First-principles data

## orthorhombic Fe2N (iron nitride) (Pnnm, orthorhombic)
r2SCAN meta-GGA results
largest atomic magnetic moment: 2.60 μB
saturation magnetization: 0.00 T
unsigned degree of spin polarisation at E_F: 0.0 %
energy of the lowest non-ferromagnetic order relative to the ferromagnetic state: -27.1 meV per magnetic atom
experimental value: Fe2N (Pbcn): ordered moment 0.06 μB (for Fe, average moment per Fe); Fe2N (ζ, Pbcn): saturation moment per atom 0.033 μB (0 K)

## LiAgS (F-43m)
HSE06 hybrid DFT results
calculated minimum direct band gap: 1.55 eV
ρ: 4.54 g/cm^3
energy above the convex hull of competing phases: 37 meV atom⁻¹

## orthorhombic CsKAs3 (cesium potassium arsenide) (Fmmm, orthorhombic)
an independent-particle absorption spectrum (r²SCAN, shifted to HSE06's gap) results
ε_∞ (IPA): 7.71
difference in optical absorption threshold between polarizations: 0.58 eV
calculated energy of the absorption threshold above the fundamental gap: 0.11 eV

## double perovskite MoMgBa2O6
DD-r²SCANH with spin-orbit coupling results
calculated band gap: 4.22 eV
experimental value: band gap 2.7 eV (powder, diffuse reflectance)

## orthorhombic Li2PO2N (Cmc2_1, orthorhombic)
r2SCAN meta-GGA results
remark: without LO-TO splitting
highest optical phonon frequency at Γ: 1108 cm-1

## LiHfCuP2 (P3m1)
DFT-LDA results
net spin moment: 0.00 Bohr magnetons per atom

## trigonal Na2SO4 (P-3m1, trigonal)
r2SCAN meta-GGA results
clamped-ion dielectric permittivity ε(∞): 2.26

## Bi2ScGaO6 (R3)
HSE06 hybrid DFT results
net spin moment: 0.00 Bohr magnetons per atom

## RuTe2 (Pa-3), temperature: 300
Boltzmann equation in PET-MAD, on a structure that the potential relaxed and DFT didn't results
off-diagonal share of the lattice thermal conductivity at 300 K in an MLIP-based BTE calculation: 2 %
relative contribution of four-phonon processes to the scattering of heat-carrying modes at 300 K, from the Boltzmann transport equation with a machine-learned potential: 7 %
cutoff MFP giving half of the total lattice thermal conductivity at 300 K by the BTE with a machine-learned force field: 52.3 nm

## CuVO2F2 (Cmcm)
HSE06 hybrid DFT results
calculated band gap: 0.71 eV

## hexagonal Na2O2 (sodium oxide) (P-62m, hexagonal)
r²SCAN+rVV10 results
formation energy: -1.24 eV/atom
experimental value: formation enthalpy -510.9 kJ/mol (298 K)

## Ti2ZnC (P63/mmc)
r2SCAN meta-GGA results
ρ: 5.25 g/cm^3
energy above the convex hull of competing phases: 62 meV atom⁻¹
cohesive energy: 5.23 eV/atom
total density of states (TDOS) at E_F: 0.51 per eV per atom